alpha-cristobalite SiO2, (001) in-plane biaxial strain of +1.5%
functional: PBEsol
a-axis lattice constant: 5.122 Å
unit cell dimension c: 7.079 Å
calculated density: 2.149 g/cm³
average distance from each atom to its closest neighbor: 1.619 Å
shortest bond length from Si to its first coordination sphere: 1.619 Å
largest Si–ligand distance in the first coordination shell: 1.620 Å
expt.: unstrained SiO2 (cristobalite, P41212): density = 2.26 g/cm³ (X-ray density, phase in fly ash sintered at 1200 C, X-ray diffraction); unstrained SiO2 (low cristobalite, P43212): a = 4.97, c = 6.93 Å

NbSiC2 (space group P63mc)
functional: LAK
N(E) within ~0.2 eV of E_F: 0.390 states/eV per atom

MnTe (space group P6_3/mmc), +3.6% (0001) biaxial strain, out-of-plane dimension fixed
functional: PBEsol
average distance from each atom to its closest neighbor: 2.862 Å
shortest bond length from Te to its first coordination sphere: 2.849 Å
largest Te–ligand distance in the first coordination shell: 2.903 Å

MnCoNi2B4 (space group Pm)
functional: PBE
calculated density: 7.120 g/cm³
average distance from each atom to its closest neighbor: 1.962 Å
a-axis lattice constant: 3.971 Å
lattice parameter b: 3.009 Å
unit cell dimension c: 5.358 Å
lattice parameter β (conventional cell): 90.55 deg

LaBiAl2O6 (space group P4_2/mcm), 8 GPa
functional: HSEsol
remark: doubtful: the step to a band edge, which was taken from another method's bands, may not hold here
computed minimum vertical band gap: 4.400 eV

Ga4TeSe2S (space group P3m1), -0.5% [11-20] uniaxial strain
functional: PBE+D3(BJ)
electron effective mass: 0.12 m_e

KLaTi2O6 (space group Pmm2)
functional: r²SCAN
remark: doubtful
hole effective mass m_h* harmonically averaged over directions: 1.225 m_e

ordered Na0.75Li0.25S (space group P-3m1), (0001) in-plane biaxial strain of +1.2%
functional: LDA
a-axis lattice constant: 4.345 Å
unit cell dimension c: 9.566 Å
calculated density: 2.167 g/cm³
average distance from each atom to its closest neighbor: 2.474 Å
shortest bond length from Na to its first coordination sphere: 2.731 Å
largest Na–ligand distance in the first coordination shell: 2.871 Å

NiAs-type NiTe (space group P6_3/mmc), (0001) in-plane biaxial strain of +0.5%
functional: r²SCAN
lowest zone-centre optic mode frequency (negative when imaginary): 88.63 1/cm

chalcopyrite MgSiP2
functional: PBE
mean atomic volume: 21.2 A^3/atom
expt.: volume = 20.65 Å³/atom (diffraction)

L10 NiFe, relaxed from Cmmm
functional: r²SCAN
remark: doubtful: it includes the strain energy of another functional's geometry
energy difference ΔE with respect to the P4/mmm phase: 0.33 meV atom⁻¹

ordered In0.5Ga0.5N (space group P4/mmm), in the InScN2 lattice
functional: PET-MAD-S 1.6 (machine-learned potential)
arithmetic mean of the Voigt and Reuss shear moduli: 89.76 GPa
VRH-averaged elastic modulus E: 219.1 GPa
C11: 296.3 GPa
C12: -1.65 GPa
C13: 101.1 GPa
C33: 183.1 GPa